Formula	Symmetry	Case	Method	Remark	Ionization potential [eV]	lab value
(110)-oriented ZB InP surface	-	8.4 Å thick film	HSE06@PBE	-	5.63	ionisation energy = 5.77 eV (single crystal, (110) face, 1x1 surface)
CSi2	Imm2	(100) surface, 9.7 Å film	PBE	-	5.36	-
ZnSe	-	(110) film, about 12 Å thick, with S for the outermost Se	PBE	-	5.74	-
Al5P2As2Sb	Imm2	(010) surface, 4.0 Å film	r²SCAN	-	5.12	-
(001)-oriented ordered Ge$_{0.5}$Si$_{0.5}$O$_{2}$ surface	P2$_{1}$, #4	14.1 Å thick film	HSE06@PBE	-	9.44	-
(11$\bar{2}$0)-oriented Sn$_{4}$C$_{3}$Ge surface	P3m1, #156	9.4 Å thick film	r²SCAN	-	4.60	-
(100)-oriented tetragonal Sr$_{2}$MgWO$_{6}$ surface	-	8.3 Å thick film	LDA	-	5.26	-
(11$\bar{2}$0)-oriented SnSi$_{2}$Ge$_{3}$ surface	P3m1, #156	hydrogen-terminated film, 8.1 Å thick	PBE	-	4.56	-
MgInAlO4	R3m	(11-20) surface, 5.0 Å film	PBE+D3(BJ)	-	5.49	-
chalcopyrite CdGeAs2	I-42d	(110) surface, 4.2 Å film	PBEsol	-	5.35	-
ZrSn2SeS5	-	sheet	HSE03	doubtful	6.86	-
SnPtS$_{4}$	P2/m, #10	2D sheet, 2-layer-thick film	HSE06@PBE	-	6.67	-
TiWO5	Pmn21	(100) surface, 3.8 Å film	PBE	-	6.95	-
Sb$_{2}$Te$_{3}$	R$\bar{3}$m, #166	2D sheet, 2-layer-thick film	r2SCAN+D4	-	4.69	-
Rb4HCl3	P4/mmm	(110) surface, 9.7 Å film	PBEsol	-	3.87	-
BiSbS$_{3}$	R3m, #160	2D sheet, 2-layer-thick film	LDA	doubtful	6.11	-
(110)-oriented vacancy-ordered double perovskite Cs$_{2}$SnCl$_{6}$ surface	-	14.6 Å thick film	r²SCAN	-	7.48	-
alumotantite (AlTaO$_{4}$)	-	(010) surface plane, 11.3 Å thick film	PBE0@PBE	-	8.72	-
HfSe$_{2}$	-	2D sheet	r2SCAN+rVV10	-	5.93	-
(001)-oriented KH surface	Fm$\bar{3}$m, #225	5.6 Å thick film	HSE06	-	4.53	-
(11$\bar{2}$0)-oriented CdHgSSe surface	R3m, #160	4.2 Å thick film	LDA	-	5.72	-
(110)-oriented HfSiO$_{4}$ surface	F$\bar{4}$3m, #216	11.7 Å thick film	PBE0@PBE	-	7.20	-
(001)-oriented rutile SnO$_{2}$ surface	-	9.6 Å thick film	HSE06@PBE	-	7.98	SnO2 (rutile, P42/mnm): ionisation energy = 8.5 eV
(11$\bar{2}$0)-oriented MgGeN$_{2}$ surface	R$\bar{3}$m, #166	5.9 Å thick film	PBE	-	4.49	-